ordered Hf0.5Zr0.5O2(010) (Pc), slab thickness = 5.3 Å by GGA-PBE -> calculated band gap 3.9 eV
KRbS3(100) (Cmc2_1), slab thickness = 7.4 Å by HSE06@PBE -> calculated band gap 2.7 eV
Fe2KAs2 (I4/mmm) by r²SCAN -> calculated band gap 0.0 eV [observed: band gap 0 eV (a metal, no gap)]
PbCa2F6 (P-3m1), (10-10) surface, 13.7 Å film by PBE0@PBE -> calculated band gap 6.8 eV
NiAs2(111) (Fm-3m), slab thickness = 16.7 Å by PW91 -> calculated band gap 0.0 eV [observed: bulk NiAs2 (β, rammelsbergite, marcasite type, Pnnm): band gap 0.05 eV (ceramic, approximate thermal gap from 400-500 K data, sintered sample, resistivity versus temperature)]
Pb4Pt(001) (Ccce), slab thickness = 13.4 Å by GGA-PBEsol -> calculated band gap 0.0 eV [observed: bulk Pb4Pt (P4/nbm): band gap 0 eV (a metal, no gap)]
GaInPSb (R3m) by HSE06+D3(BJ) -> calculated band gap 0.8 eV
Al5P3As2 (R3m) by HSE -> calculated band gap 2.1 eV
CaBiS2F (P4/nmm), sheet, 1 layer by HSE06@PBE -> calculated band gap 1.2 eV
β-GaAlO3 by HSE06@PBE -> calculated band gap 4.8 eV [observed: GaAlO3 (alloy, R-3c): band gap 6.45 eV (film, XPS energy-loss onset)]
Zr2Ga (I4/mcm) by PW91 -> calculated band gap 0.0 eV [observed: band gap 0 eV (C16, a metal, no gap)]
ordered Ba0.5Sr0.5Si2(100) (I-4m2), slab thickness = 4.5 Å by GGA-PBEsol -> calculated band gap 0.0 eV